Calculated properties

At the hybrid DFT (HSE06) level, a thin film exposing the (110) face of AgNi₂Si (approximately 8 Å thick, indexed in the ordered unit cell, with Au on the outermost Ag sites) shows a D(E) averaged from about 0.2 eV below to about 0.2 eV above EF of 0.309 states/eV per atom.
According to DFT (PBEsol), the (110) surface of Al2NP (space group Pmc21) (9.0 Å film) has an electron affinity χ of 3.6 eV.
According to hybrid DFT (HSE06), a zinc-for-calcium substitution in CrCaF₆ (space group R-3, rhombohedral) (site fraction 1/4) (remark: doubtful: it includes the strain energy of another functional's geometry) has a substitutional energy of 5.4 eV.
When undoped MgTe (F-43m) is measured, the band gap is 3.6 eV. At the HISS level, a bismuth-for-magnesium substitution in MgTe (space group R-3m, rhombohedral) (site fraction 1/14) shows a theoretical largest spacing between adjacent energy levels near the Fermi level of 1.132 eV, a theoretical E_LUMO − E_HOMO of 1.132 eV, a total spin magnetic moment of the cell of 1 Bohr magnetons and a largest atomic spin magnetic moment of 0.407 Bohr magnetons.
According to DFT (r2SCAN), a sulfur-for-oxygen substitution (5-fold site) in Ir₂Ba₄O₉ (space group P-3m1, trigonal) (site fraction 1/18) has a unit-cell parameter a of 5.891 Å, a unit-cell edge length c of 8.233 Å, a mean shortest interatomic distance from the doping site of 2.331 Å and an atomic volume change ΔΩ/Ω0 of 2.718 %.
At the DFT-LDA level, Sr2CuNiGeSi (space group Pmm2) shows a theoretical E_gap of 0.0 eV.
At the DFT (r2SCAN) level, the (1 1 0) face of rock-salt RaO (16.0 Å thick) shows an electron affinity χ of 0.9 eV.
When BaMoO4 (I41/a) is measured, the band gap is 4.43 eV (Urbach fit of absorption edge). At the HISS+SOC level, BaMoO4 (space group P21/m) shows a theoretical E_gap of 6.5 eV.